Computed values

We ran PET-MAD-S 1.6 (machine-learned potential) on GaCu₂BSe₄ [I4̄, No. 82] and found that its V/N is 19.3 Å³ per atom.
When the La-Cd compound LaCd [Cmcm, No. 63] is calculated with r2SCAN meta-GGA, the V/N is 30.2 Å³ per atom. Experimentally, LaCd (Pm-3m) has a volume of 29.66 Å³/atom (diffraction).
When KLuTe₂ (potassium lutetium telluride) [R3̄m, No. 166] is calculated with r2SCAN meta-GGA, the V/N is 34.4 Å³ per atom.
When the Mg-Zr-Rh-Al compound MgZrRhAl [F4̄3m, No. 216] is calculated with r2SCAN meta-GGA, the V/N is 16.6 Å³ per atom.
We ran BEEF-vdW on zincblende mercury selenide [F4̄3m, No. 216] (+2% biaxial strain in the (110) plane) and found that its V/N is 32.6 Å³ per atom. Experimentally, unstrained HgSe (F-43m) has a volume of 28.07 Å³/atom (diffraction).
We ran r2SCAN-L on the Mg-Pt-Al compound MgPtAl₅ [P4/mmm, No. 123] and found that its V/N is 17.1 Å³ per atom.
We ran HSE06 hybrid DFT on the Ca-Mg-Au-Al compound CaMgAu₂Al [F222, No. 22] and found that its V/N is 21.5 Å³ per atom.
We ran DFT-LDA on Sc₂SbAsO₆ [R3m, No. 160] (-0.8% biaxial strain in the (10-10) plane) and found that its V/N is 13.8 Å³ per atom.
When the Cu-Zn-Ga compound CuZn₂Ga [P4/mmm, No. 123] is calculated with HSE06 hybrid DFT, the V/N is 14.8 Å³ per atom.
We ran PET-MAD-S 1.6+D3(BJ) (machine-learned potential) on SrLa₂O₄ (strontium lanthanum oxide) [Fd3̄m, No. 227] and found that its V/N is 19.3 Å³ per atom.
When HfNb₃Ti₂N₆ (hafnium niobium titanium nitride) [P3m1, No. 156] is calculated with r2SCAN meta-GGA, the V/N is 10.4 Å³ per atom.
When NiAs-type magnesium sulfide is calculated with DFT-LDA, the V/N is 17.0 Å³ per atom. In the lab, MgS (Fm-3m) shows a volume of 17.61 Å³/atom (diffraction).
When SiGe [Fmmm, No. 69] (-0.5% biaxial strain in the (001) plane) is calculated with GFN1-xTB (tight binding), the V/N is 24.1 Å³ per atom.
We ran HSE06 hybrid DFT on GaIn₄P₄As [Imm2, No. 44] and found that its V/N is 25.1 Å³ per atom.
When V2S3Se [Pm] is calculated with r2SCAN+rVV10, the V/N is 18.3 Å³ per atom.
We ran MACE-MPA-0 (machine-learned potential) on RbK₂Cu₃P₂ (rubidium potassium copper phosphide) [R3̄m, No. 166] and found that its V/N is 24.7 Å³ per atom.